First-principles data

ordered SnS1.5Se0.5 in Pmc2_1, No. 26, uniaxially strained by -2% along [010] by PBE+D3(BJ) => a-axis length 3.729 angstrom, b-axis length 6.288 angstrom, c 11.89 angstrom, ρ 4.916 g/cm3, mean NN distance 2.583 angstrom, smallest first-neighbour distance of sulfur 2.556 angstrom
GaAl4P5 in Imm2 by PBEsol => a-axis length 3.867 angstrom, b-axis length 19.32 angstrom, c 5.461 angstrom, ρ 2.707 g/cm3, mean NN distance 2.365 angstrom, smallest first-neighbour distance of gallium 2.361 angstrom
sodium lanthanum titanate (NaLaTi2O6) in Pmm2, No. 25, at p = 7.5 GPa by LDA => a-axis length 3.774 angstrom, b-axis length 7.657 angstrom, c 3.774 angstrom, ρ 5.385 g/cm3, mean NN distance 2.037 angstrom, smallest first-neighbour distance of oxygen 1.841 angstrom
ordered Cd0.5Hg0.5S0.5Te0.5 in P3m1, No. 156 by PBEsol => a-axis length 4.373 angstrom, c 7.172 angstrom, ρ 6.609 g/cm3, mean NN distance 2.605 angstrom, smallest first-neighbour distance of tellurium 2.762 angstrom, longest Te bond length in the first coordination shell 2.808 angstrom
TaWMo2 in P2/m, No. 10, +2% equibiaxial strain in (001) by r2SCAN => a-axis length 2.830 angstrom, b-axis length 4.579 angstrom, c 5.216 angstrom, ρ 13.91 g/cm3, mean NN distance 2.728 angstrom, smallest first-neighbour distance of molybdenum 2.727 angstrom
In2GaP3 in P3m1, No. 156 by PBEsol => a-axis length 4.053 angstrom, c 9.958 angstrom, ρ 4.599 g/cm3, mean NN distance 2.447 angstrom, smallest first-neighbour distance of gallium 2.351 angstrom, longest Ga bond length in the first coordination shell 2.444 angstrom
tetragonal strontium magnesium tungstate, uniaxially strained by +0.8% along [001] by PBEsol => a-axis length 5.543 angstrom, c 8.034 angstrom, ρ 6.451 g/cm3, mean NN distance 2.071 angstrom, smallest first-neighbour distance of oxygen 1.922 angstrom, longest O bond length in the first coordination shell 2.083 angstrom; vs experiment: unstrained Sr2MgWO6 (I4/m): a = 5.585, c = 7.946 Å (powder X-ray diffraction)
Ti2NbAlC2 in P3m1, No. 156 by PBE => a-axis length 3.108 angstrom, c 18.71 angstrom, ρ 5.086 g/cm3, mean NN distance 2.252 angstrom, smallest first-neighbour distance of aluminum 2.876 angstrom, longest Al bond length in the first coordination shell 3.108 angstrom
SrFCl in P4/nmm, No. 129 by LDA => a-axis length 4.027 angstrom, c 6.807 angstrom, ρ 4.275 g/cm3, mean NN distance 2.628 angstrom; vs experiment: a = 4.126 Å (PbFCl type)
Ba3SrTa2O9 in P-3m1, No. 164, -1% equibiaxial strain in (11-20) by PBEsol => a-axis length 5.909 angstrom, c 7.500 angstrom, ρ 7.298 g/cm3, mean NN distance 2.173 angstrom, smallest first-neighbour distance of barium 2.869 angstrom, longest Ba bond length in the first coordination shell 2.998 angstrom; vs experiment: unstrained Ba3SrTa2O9 (P-3m1): a = 5.95, c = 7.47 Å (powder)
Hf2Ta2TiSe10 in P3m1, No. 156, +1.5% equibiaxial strain in (0001) by PBE+D3(BJ) => a-axis length 3.611 angstrom, c 30.04 angstrom, ρ 7.618 g/cm3, mean NN distance 2.623 angstrom, smallest first-neighbour distance of tantalum 2.625 angstrom, longest Ta bond length in the first coordination shell 2.627 angstrom
ordered Ge0.3Si0.7 in Imm2, No. 44, at p = 2 GPa by PBEsol => a-axis length 3.860 angstrom, b-axis length 3.863 angstrom, c 27.25 angstrom, ρ 3.387 g/cm3, mean NN distance 2.353 angstrom, smallest first-neighbour distance of silicon 2.341 angstrom
europium dihydride (EuH2) in Pnma, No. 62 by PBEsol => a-axis length 5.932 angstrom, b-axis length 3.628 angstrom, c 6.901 angstrom, ρ 6.886 g/cm3, mean NN distance 2.345 angstrom, smallest first-neighbour distance of hydrogen 2.285 angstrom; vs experiment: a = 6.239, b = 3.796, c = 7.196 Å (diffraction, on the paper's own axes)
Na2LiFeF6 in P2_1/c, No. 14 by PBE+U => a-axis length 5.420 angstrom, b-axis length 5.588 angstrom, c 9.437 angstrom, cell angle beta (conventional cell) 124.7 °
Li2TaSbO6 in R3, No. 146, +2.4% equibiaxial strain in (11-20) by PBEsol => a-axis length 5.217 angstrom, c 14.02 angstrom, ρ 6.342 g/cm3, mean NN distance 1.978 angstrom, smallest first-neighbour distance of oxygen 1.957 angstrom, longest O bond length in the first coordination shell 2.085 angstrom
RbYCdN2 in P-4m2, No. 115 by PBEsol => a-axis length 4.161 angstrom, c 6.601 angstrom, ρ 4.573 g/cm3, mean NN distance 2.466 angstrom